Formula  Symmetry  Functional  Shear elastic modulus [GPa]  Young modulus [GPa]  lab value
Sr₂Mg₄SbAs₃  No. 164  r²SCAN+rVV10  37  89  -
SnS₂  No. 74  r²SCAN+rVV10  26  67  -
BaMo3Te3  P63/m  r²SCAN+rVV10  33  83  -
epsilon-Ag₃Sn  -  r2SCAN meta-GGA  26  72  Young's modulus 75 GPa (nanoindentation)
ZnTiN₂  No. 26  r²SCAN+rVV10  58  155  -
BaNi₇Sn₁₂  No. 204  r2SCAN meta-GGA  19  52  -
PbCuO₂  No. 74  r²SCAN+U  31  85  -
Ga4(OH)8Cl3F  P1  r2SCAN meta-GGA  20  53  -
Ti₁₆WRu₁₅  No. 225  r2SCAN meta-GGA  114  293  -
Y₂₃Fe₈SbO₄₈  No. 1  r²SCAN+U  63  165  -
LiY₂CuSe₄  No. 31  r2SCAN meta-GGA  26  68  -
MgTe₂O₅  No. 60  r²SCAN+rVV10  42  104  -